HSEsol predicts that monoclinic C1 N1 Sc1 [C2/m] (constrained to the ThCN lattice) has a calculated E_gap of 0.00 eV. DFT (PBE) predicts that monoclinic Al7 As4 P3 [C2] (+2% equibiaxial strain in (001)) has a calculated E_gap of 1.33 eV. DFT (PBE) gives Ni2MnIn [Fm-3m] (-1.6% biaxial strain in the (001) plane) a magnetic moment per atom of 1.06 Bohr magnetons per atom. In the lab, unstrained Ni2MnIn (Fm-3m) shows a saturation moment per atom of 1.1 μB (powder, ground-state spontaneous magnetisation). DFT (PBEsol) gives trigonal Ga1 In1 P2 [P3m1] (at p = 6 GPa) a unit-cell parameter a of 3.886 Å, a cell parameter along the c axis of 6.459 Å, a mass per unit volume of 4.845 g/cm^3, a mean NN distance of 2.351 Å and an average nearest-neighbor distance at the 4-coordinate P site of 2.396 Å.